Calculations on antifluorite GeMg2 with GW (G0W0 from PBE) yield a calculated smallest direct gap of 1.769 eV. In experiments on it, the smallest direct gap is 1.6 eV (fluorite, Γ15 to Γ1 transition, from optical spectra).
With LDA, we obtain for AlGa3O6 [R3] (ε_biax = -1.5% in the (0001) plane) a calculated smallest direct gap of 3.857 eV. Experimentally, Al0.5Ga1.5O3 (alloy, monoclinic beta, C2/m) has a band gap of 5.15 eV (film, XPS energy loss onset).